DFT results

crystal	space group	case	theory	remark	result	experiment
Pd<sub>4</sub>Si<sub>4</sub>Ti<sub>3</sub>	Immm	-	r2SCAN+rVV10	-	formation energy -0.75 eV atom⁻¹	-
LiCoC4O4	#215	-	HSE	-	lattice parameter along the a axis 5.576 Å; density ρ 1.704 g/cc; mean nearest-neighbour distance 1.298 Å; smallest first-neighbour distance of cobalt 1.729 Å; distance from cobalt to the furthest atom in its first coordination sphere 1.729 Å	a = 5.542 Å (crystal structure determination)
C<sub>3</sub>Si<sub>2</sub>	R3m	-	r2SCAN+rVV10	-	lattice parameter along the a axis 2.806 Å; cell length c 42.61 Å; density ρ 3.162 g/cc; mean nearest-neighbour distance 1.730 Å; smallest first-neighbour distance of carbon 1.543 Å; distance from carbon to the furthest atom in its first coordination sphere 1.891 Å	-
FeNi<sub>3</sub>PdTi<sub>3</sub>	P4mm	at the lattice parameters of Mn<sub>3</sub>FePdNi<sub>3</sub>	HSE	-	theoretical energy gap 0.00 eV	-
BaClTe	C2/m	-	SevenNet-l3i5 (machine-learned potential)	doubtful: it relaxed to a cell whose proportions differ from the given one's by over 8%	isotropic shear modulus μ (Hill approximation) 7.13 GPa; Hill-averaged Young's modulus 18.88 GPa; ν<sub>H</sub> 0.324; longitudinal wave velocity of the polycrystalline aggregate 2.470 km/s; transverse wave speed c<sub>T</sub> in a polycrystalline solid 1.259 km/s; θ<sub>D</sub> from elastic constants 126.1 K	-
Ca<sub>6</sub>Cd<sub>2</sub>N	Fm-3m	(111)-plane biaxial strain: +1%, cell clamped out of plane	MACE-MPA-0 (machine-learned potential)	-	ΔE vs. the undeformed cell 1.199 meV per atom; average in-plane stress (tensile positive) 0.655 GPa	-
Ag<sub>3</sub>Co<sub>3</sub>Mo<sub>2</sub>	Amm2	-	OFR2	doubtful	magnetic moment 0.04 μ_B/atom	-
FeMn<sub>4</sub>Ni<sub>4</sub>Pt	P4mm	-	AM05	-	DOS near E<sub>F</sub> (about ±0.2 eV) 0.778 states/eV per atom; DOS spin polarization near E<sub>F</sub> -46.21 %; maximum local spin moment 3.475 μ_B	-
Au7Ag2In2	C2/m	+1% uniaxial strain along [001], other dimensions held	r²SCAN	-	theoretical energy gap 0.00 eV	-
Ag<sub>4</sub>Al<sub>3</sub>GaTe<sub>8</sub>	Cm	uniaxial [001] strain of -3%	GGA-PBEsol	-	DOS near E<sub>F</sub> (about ±0.4 eV) 0.105 states/eV per atom; ΔE vs. the undeformed cell 4.046 meV per atom; uniaxial stress (+ tensile, − compressive) -1.406 GPa	-
Al<sub>2</sub>BGa<sub>2</sub>P<sub>5</sub>	R3m	R3m chemical order, 29% hetero-pairs	GGA-PBEsol	-	E − E(R3m order, 43% unlike pairs) 1.629 meV per atom	-
Pt<sub>2</sub>SSe<sub>5</sub>Zr	P3m1	-	HSE06+D3(BJ)	doubtful: it includes the strain energy of another functional's geometry	formation energy -0.85 eV atom⁻¹	-